Simulation summary

| formula | symmetry | measured | functional | result |
|---|---|---|---|---|
| V$_2$ZrO$_4$ | No. 91 | - | HSE06 hybrid DFT | mean AM spin splitting at the HSE06 level 0.024 eV |
| HfNiCuO$_4$ | No. 1 | - | r2SCAN+U | maximum on-site magnetic moment 1.68 μ_B; net magnetization 0.00 T; energy by which FM order is favored over the best competing order -40 meV per magnetic atom |
| InFe$_2$Th$_2$ | No. 65 | - | r2SCAN meta-GGA | maximum on-site magnetic moment 2.44 μ_B; net magnetization 0.00 T; magnitude of the spin polarization at the Fermi level 0.00 %; energy by which FM order is favored over the best competing order -14 meV per magnetic atom |
| orthorhombic copper germanate | - | volume 11.95 Å³/atom (diffraction) | r2SCAN+U+rVV10 | V/N 11.6 Å3/atom |